formula  space group  system  experiment  theory  remark  result
Bi14Mg3Ni5As2O48  P2  -  -  r²SCAN+U  the magnetic order is undecided  spin polarization ratio at the Fermi energy (absolute value) 1 %; min(E_non-FM) − EFM -8 meV per magnetic atom
orthorhombic Ag1 Na1 Sn1 Te2 (100)  Pnma  -  -  r²SCAN+rVV10  -  ionization energy 4.47 eV
rhombohedral Al2 Ca4 Sb2 Te3  R-3m  -  -  r²SCAN+rVV10  -  V/N 30.1 Å3/atom
monoclinic P1 Si1  C2/m  -  P1 Si1 (Cmc21): band gap 1.71 eV  HSE  -  computed electronic band gap 2.27 eV
rhombohedral Al4 C6 Zr3  R-3m  -  -  r²SCAN  -  shear modulus 143 GPa; Young's modulus E 346 GPa
KHfON  P4/nmm  -  -  r²SCAN  -  formation enthalpy -2.21 eV per atom
triclinic Ca1 Mg1 Mo6 Se8  P-1  -  -  r²SCAN  -  shear modulus 32 GPa; Young's modulus E 79 GPa
orthorhombic Hf2 Si3 Te1  Cmcm  -  -  r²SCAN+rVV10  -  shear modulus 55 GPa; Young's modulus E 132 GPa
BaLuHO2  Imma  -  -  HSEsol  -  magnetization M 0.00 μ_B/atom
ThRu2P2  P3221  -  -  r²SCAN  -  bulk elastic modulus 183 GPa
triclinic Al21 La1 Na2 Ni1 O35  P-1  point defect He_i  -  r²SCAN  -  binding energy of a single interstitial He atom -0.27 eV; partial atomic volume of a single added He atom 1.3 Å³; Δμ_tot of the cell upon incorporation of a single He atom 0.00 μB
orthorhombic C1 Si1  Pnnm  -  C1 Si1 (3C, F-43m): smallest direct gap 6.0 eV (298 K)  HSE  -  computed direct gap Eg^dir 3.76 eV
orthorhombic Ni1 Zr3  Pnma  -  -  r²SCAN  -  bulk elastic modulus 100 GPa
stannite Cu2HgSiTe4  -  -  -  a learned potential, on slabs that it relaxed and DFT didn't  -  mean surface energy γ of the equilibrium morphology (slabs relaxed by ML force field, not by DFT) 0.49 J/m2; fractional contribution of the dominant facet family to the Wulff surface area, using MLFF-relaxed rather than DFT-relaxed slabs 37 %; flatness of the Wulff construction from slabs optimized with a machine-learned interatomic potential and not with DFT 1.22; Wulff shape elongation (MLIP-relaxed slabs, no DFT relaxation) 1; Wulff particle sphericity Ψ (surface slabs relaxed by a machine-learning force field, not DFT) 0.94
Sc7O3N4  R3m  -  -  r²SCAN  -  bulk elastic modulus 158 GPa
monoclinic Cu5 F2 Li1 Na4 O6 (001)  P21/m  -  -  r²SCAN  -  workfunction 2.99 eV